Computed values

* LaGdH2I4 [P-6m2]: r2SCAN+rVV10 sizes of spin moments (with spin-orbit coupling, Gd) 6.89 μB
* Hf4TiCu [P4/mmm]: DFT (r2SCAN) mean Bader basin volume (Hf) 20.6 Å³, mean Bader basin volume (Ti) 17.6 Å³, mean Bader basin volume (Cu) 18.8 Å³
* Mg2OsH4 [Cmcm]: DFT (r2SCAN) theoretical band gap 1.80 eV
* MgZr4C2Bi [P-6m2]: DFT (r2SCAN) energy of formation -0.64 eV per atom
* La2Pd6AuB [C2/m]: DFT (r2SCAN) colour CIELAB (L*) 76, colour CIELAB (a*) 2, colour CIELAB (b*) 4, colour CIELAB (C*) 4
* FeZrSbO6 [P312]: r2SCAN+U elastic constant (C11) 354 GPa, elastic constant (C12) 158 GPa, elastic constant (C13) 148 GPa, elastic constant (C33) 263 GPa, elastic constant (C44) 134 GPa, elastic constant (C15) -18.8 GPa
* Ca2RhGa12 [P4/mmm]: DFT (r2SCAN) volume 19.1 Å³ per atom
* CaScZnGa [F-43m]: DFT (r2SCAN) nearest neighbours (Ca–Zn) 3.01 Å, nearest neighbours (Sc–Ga) 3.01 Å
* C22H4F8O2 [P-1]: r2SCAN+rVV10 mean Bader basin volume (C) 8.7 Å³, mean Bader basin volume (H) 5.1 Å³, mean Bader basin volume (O) 16.3 Å³, mean Bader basin volume (F) 15.3 Å³
* Y8PSe3S4 [R-3m]: DFT (r2SCAN) wavelength (dip in reflectance) 420 nm, reflectance (dip in reflectance) 10 %
* BiAlO3 [Pnma]: r2SCAN shifted to the HSE06 gap + SOC refractive index at long wavelengths 2.51, electronic permittivity 6.28, refractive index at 589 nm 2.66, birefringence at long wavelengths 0.037, birefringence at 589 nm 0.057, Abbe number 12
* SrCaCe2As4 [P2/m]: r2SCAN+rVV10 shifted to the HSE06 gap refractive index at long wavelengths 3.67, electronic permittivity 13.5, refractive index at 589 nm 3.19, birefringence at long wavelengths 0.419, birefringence at 589 nm 0.291, onset of direct absorption at 1 per μm 1.20 eV
* rubidium chromate [Pnma]: DFT (r2SCAN) shear modulus 14.1 GPa, Young's modulus 36.2 GPa, Poisson ratio 0.28, density 3.68 g/cm³, hydrostatic bulk modulus 27.9 GPa, universal anisotropy index 0.16 [lab value: density 3.518 g/cm³ (orthorhombic)]
* KAg2PS4 [I-42m]: hybrid DFT (HSE06) theoretical least direct gap 2.81 eV, theoretical band gap with spin-orbit coupling 2.27 eV [lab value: optical gap 2.92 eV (at an unstated temperature, from a Tauc plot)]
* RhVSe4 [Cm]: r2SCAN+rVV10 states at the Fermi level per eV per atom of its element (Rh 4d) 0.028, states at the Fermi level per eV per atom of its element (V 3d) 0.41, states at the Fermi level per eV per atom of its element (Se 4p) 0.076
* BiPtO3 [P21/m]: r2SCAN shifted to the HSE06 gap refractive index at 589 nm (along b) 3.18, refractive index at 589 nm (at 22° from c) 3.21, refractive index at 589 nm (at 40° from a) 3.25
* Ta2NiAs [Amm2]: DFT (r2SCAN) reflectance (450 nm) 48 %, reflectance (550 nm) 52 %, reflectance (633 nm) 52 %, reflectance (650 nm) 52 %
* LaAu6Al4 [P-6m2]: DFT (r2SCAN) (remark: metallic, and in good metals electrons carry most of the heat) bulk over shear modulus 3.07, longitudinal sound speed 3.85 km/s, transverse sound speed 1.83 km/s, mean sound speed 2.06 km/s, Debye temperature 233 K, minimum lattice thermal conductivity 0.60 W/(m K)
* Cs2NbSBr5 [I4mm]: r2SCAN+rVV10 energy above hull 0.0 meV/atom, cohesive energy 3.64 eV/atom, density 4.39 g/cm³
* Sr3Pd7Si2 [R-3m]: DFT (r2SCAN) nearest neighbours (Pd–Si) 2.39 Å, nearest neighbours (Pd–Pd) 2.84 Å, nearest neighbours (Sr–Si) 3.31 Å, nearest neighbours (Sr–Pd) 3.35 Å
* W7Mo [Im-3m]: DFT (r2SCAN) energy of formation 0.01 eV per atom
* MgZr2TiC [P4/mmm]: DFT (r2SCAN) volume 18.0 Å³ per atom
* LaMnSi2 [Cmcm]: DFT (r2SCAN) shear modulus 62.0 GPa, Young's modulus 150 GPa, Poisson ratio 0.21, density 5.29 g/cm³, hydrostatic bulk modulus 84.8 GPa, universal anisotropy index 0.07
* Mg4PdAu3 [R-3m]: DFT (r2SCAN) absorption of a small sphere in water (400 to 700 nm) 13 μm²/μm³, absorption of a small sphere in water (700 to 1350 nm) 2.3 μm²/μm³